We ran optB88-vdW on TaSi (No. 65) and found that its volume is 15.9 Å3/atom.

We ran DFT (PBEsol) on R-phase BiFeO3 (+0.75% biaxial strain in the (0001) plane) and found that its lattice parameter a is 5.586 angstrom, its cell length c is 13.55 angstrom, its crystallographic density Dx is 8.514 g/cm^3, its ⟨dNN⟩ is 2.015 angstrom, its d_min(Bi–first shell) is 2.305 angstrom and its maximum first-shell Bi–neighbour separation r_max is 2.454 angstrom. Experimentally, unstrained BiFeO3 (R3c) has a density of 8.31 g/cm³ (polycrystal, pycnometer). Experimentally, unstrained BiFeO3 (R3c) has a = 5.579, c = 13.869 Å (298 K, diffraction).

We ran hybrid DFT (HSE06) on MoSnS4 (No. 187) and found that its computed band-gap energy is 0.53 eV.

When Al6Ga2P7N (No. 8) is calculated with PW91, the computed band-gap energy is 0.61 eV.

We ran GFN1-xTB (tight binding) on SnSi5 (No. 119) (on the lattice of GeSi5) (remark: without LO-TO splitting) and found that its highest optical phonon frequency at Γ is 497 cm⁻¹.

When Au5Pd3Sn8 (No. 164) is calculated with PET-OMat-S (machine-learned potential), the volume is 22.6 Å3/atom.

We ran rSCAN on Sr2Pd5Cd5 (No. 187) (+2.4% biaxial strain in the (0001) plane) and found that its computed band-gap energy is 0.00 eV.

When K2NiF4-type Ba2RuO4 (No. 139) is calculated with DFT (PBE), the DOS near EF (about ±0.4 eV) is 0.514 states/eV per atom.

When NbSnTe4 (No. 156) is calculated with rVV10, the volume is 31.2 Å3/atom.

When 27R-SiC (-2.4% uniaxial strain along [1-100]) is calculated with DFT (PBEsol), the computed band-gap energy is 1.55 eV. In experiments on unstrained SiC (6H, P63mc), the band gap is 2.86 eV (298 K, indirect).

When BaSrIrO4 (No. 107) is calculated with DFT (LDA), the DOS near EF (about ±0.2 eV) is 0.524 states/eV per atom.

We ran hybrid DFT (HSE06) on KBaSnBiO6 (No. 216) (at 12 GPa) and found that its computed smallest direct gap is 0.230 eV.

We ran DFT (PBE) on SnSi4C (No. 8) (-2.25% biaxial strain in the (010) plane, other dimensions held) and found that its strain energy per atom is 14.11 meV/atom and its ⟨σ∥⟩ (tension positive) is -5.279 GPa.

We ran GW (G₀W₀@PBEsol) on TiAsCl (No. 156) (-0.5% biaxial strain in the (0001) plane) and found that its computed smallest direct gap is 1.124 eV.

When LaZn2Si2 (No. 44) is calculated with DFT (PBEsol), the DOS near EF (about ±0.2 eV) is 0.277 states/eV per atom.

We ran GW (G₀W₀@PBE) on Mg2ZrTiS6 (No. 146) (-3% uniaxial strain along [11-20]) and found that its computed band-gap energy is 1.96 eV.

We ran PBE0@PBE on Sr2InSbN4 (No. 12) and found that its computed band-gap energy is 1.98 eV.

When Ba2SnTiO6 (No. 38) is calculated with TPSS, the computed smallest direct gap is 2.779 eV.

We ran PBE0@PBE on Zn8S7Se (No. 156) (+3% uniaxial strain along [0001]) and found that its computed smallest direct gap is 3.387 eV.

We ran PET-MAD-S 1.6 (machine-learned potential) on SiGe3 (No. 156) and found that its volume is 22.1 Å3/atom.

When wurtzite GaN (P63mc) is calculated with DFT (PBEsol) (remark: without LO-TO splitting), the highest optical phonon frequency at Γ is 678 cm⁻¹. In the lab, GaN (P63mc) shows a highest zone-centre phonon of 692 cm⁻¹ (300 K, inelastic x-ray scattering).

We ran DFT (PBEsol) on Ti4ZrN5 (No. 166) and found that its formation energy per atom is -1.93 eV per atom.

When Sc3Al2N5 (No. 12) is calculated with DFT (PBE), the formation energy per atom is -1.54 eV per atom.

We ran DFT (r2SCAN) on CoPt2NiSi4 (No. 6) and found that its volume is 13.4 Å3/atom.